Computed values

At the PET-MAD-S 1.6 (machine-learned potential) level, PbGe3 [Cmcm] shows an E_f of 0.14 eV/atom.
At the DFT-LDA level, PbGe2Te3 [Cm] (remark: doubtful: it includes the strain energy of another functional's geometry) shows an E_f of -0.15 eV/atom.
At the r2SCAN+SOC level, YTaN2 [P63/mmc] shows an E_f of -1.64 eV/atom.
At the DFT (PBEsol) level, SnAsS3 [R-3] (remark: doubtful: it includes the strain energy of another functional's geometry) shows an E_f of -0.13 eV/atom.
According to DFT (r2SCAN), Ga2Al2BP5 [R3m] has an E_f of -0.44 eV/atom.
According to DFT (PBEsol), K2NaSbO4 [I-4] has an E_f of -1.62 eV/atom.
According to rSCAN, MnAl2 [P4/mmm] (remark: doubtful: it includes the strain energy of another functional's geometry) has an E_f of -0.21 eV/atom.
At the DFT (PBEsol) level, CdZn2STe2 [C222] shows an E_f of -0.34 eV/atom.
At the hybrid DFT (HSE06) level, WRu3Si2 [P4/mmm] (remark: doubtful: it includes the strain energy of another functional's geometry) shows an E_f of -0.60 eV/atom.
According to r2SCAN+rVV10, GaS [P63/mmc] has an E_f of -0.45 eV/atom. Measurements on GaS (hexagonal, P63/mmc) find a formation enthalpy of -209.2 kJ/mol (298 K).
According to r2SCAN+rVV10, RhCu2 [P-62m] has an E_f of 0.17 eV/atom.
At the DFT (PBEsol) level, AgAu5TaNbS8 [P-4m2] shows an E_f of -0.38 eV/atom.
According to DFT-LDA, stannite-type Cu2ZnSnSe4 has an E_f of -0.36 eV/atom. Experiment gives Cu2ZnSnSe4 (I-4) a formation enthalpy of -392 kJ/mol, or -0.5079 eV/atom (calorimetry of direct synthesis from the elements).
According to DFT (r2SCAN), TiCrSe2 [P-31m] (remark: doubtful: it relaxed to a cell whose proportions differ from the given one's by over 8%) has an E_f of -0.92 eV/atom.
According to DFT (PBEsol), Mg3ZnO4 [Pm-3m] has an E_f of -2.47 eV/atom.
At the TM level, Cd2HgBeS4 [R3m] (remark: doubtful: it includes the strain energy of another functional's geometry) shows an E_f of -0.49 eV/atom.
At the BLYP level, Pt5Pd [Cmmm] shows an E_f of -0.02 eV/atom.
According to OFR2, La2Al3Ge [Pmm2] has an E_f of -0.66 eV/atom.
According to MACE-MPA-0 (machine-learned potential), BSiAsN4 [R3] has an E_f of -0.47 eV/atom.
According to hybrid DFT (HSE06), RbAuF6 [R-3m] has an E_f of -1.53 eV/atom.
According to DFT (r2SCAN), MgInAlSe4 [I-4] has an E_f of -1.05 eV/atom.
At the r2SCAN+SOC level, Pb2GeSn [R-3m] shows an E_f of 0.17 eV/atom.
According to DFT (PBEsol), SrAuCuSi2 [I-4m2] has an E_f of -0.48 eV/atom.
At the DFT (r2SCAN) level, Pd6InSb [P-6m2] shows an E_f of -0.44 eV/atom.